First-principles data

SnGe₂Te₃ (P3m1) by SevenNet-l3i5 (machine-learned potential) (remark: without LO-TO splitting) -> highest Γ-point phonon frequency 171 cm^-1
Ag2HgSiO4 (Pc) by PBEsol -> V/N 14.0 Å^3/atom
Fe2PtNi (Cmmm), -2% uniaxial strain along [001] by PBE -> density of electronic states g(E) within roughly 0.2 eV on either side of the Fermi level 0.633 states/eV per atom, ⟨vF⟩ 4.273 10⁵ m/s, spin polarization P close to the Fermi level -43.73 %, maximum spin magnetic moment on a single atom 2.735 Bohr magnetons, strain energy Es 5.514 meV/atom, tension-positive uniaxial stress -7.071 GPa
IrSn₂ (Fm3̄m) by PBEsol -> V/N 21.3 Å^3/atom; vs measured: volume 21.22 Å³/atom (diffraction)
NiLiSe₂S₂ (P2/m) by PET-OMat-S (machine-learned potential) -> V/N 18.2 Å^3/atom
MgAgPO₄ (Cmcm) by MACE-MPA-0+D3(BJ) (machine-learned potential) -> lowest optical phonon frequency at Γ (imaginary shown as negative) 62.54 cm^-1
LaLuTaNbO₈ (P2), +2% (010) biaxial strain, out-of-plane dimension fixed by PBE0@PBE -> calculated min. direct gap 6.427 eV
SnPb₂S₃ (Immm), (001) plane strained biaxially by +3% by PBE (remark: without LO-TO splitting) -> highest Γ-point phonon frequency 198 cm^-1
Sn3CuO4 (P4mm), -1.6% biaxial strain in the (100) plane by PBE+D3(BJ) -> c-axis lattice parameter 4.562 Å, volumetric mass density 6.091 g/cm3, mean nearest-neighbour (NN) spacing 2.059 Å, shortest Cu–neighbor distance in the first coordination shell 1.956 Å, first-shell Cu bond distance (max.) 1.956 Å, out-of-plane strain ε⊥ for the (100) orientation 0.343 %
SnSi₃Ge₄ (P4̄3m), (001) plane strained biaxially by -2% by PBEsol -> lowest optical phonon frequency at Γ (imaginary shown as negative) 58.00 cm^-1
ZrHfGe₂Si₂ (C2) by MACE-MPA-0 (machine-learned potential) -> compression modulus 127 GPa
wurtzite InSb by PBE (remark: doubtful) -> c44 15.52 GPa, Poisson's ratio (Voigt–Reuss–Hill average) 0.285, theoretical Vickers hardness (Hv, empirical model) 2.777 GPa, vL (polycrystal) 3.373 km s⁻¹, transverse elastic wave velocity in the polycrystal 1.849 km s⁻¹, ΘD (elastic) 185.0 K; vs measured: InSb (F-43m): Poisson's ratio 0.298 (isotropic average of measured elastic constants), longitudinal speed of sound 3.8 km/s, transverse speed of sound 1.91 km/s (293 K); InSb (sphalerite, F-43m): Knoop hardness 2.2 GPa (25 g load); InSb (zincblende, F-43m): Debye temperature 204 K (250 K, calorimetric, specific heat)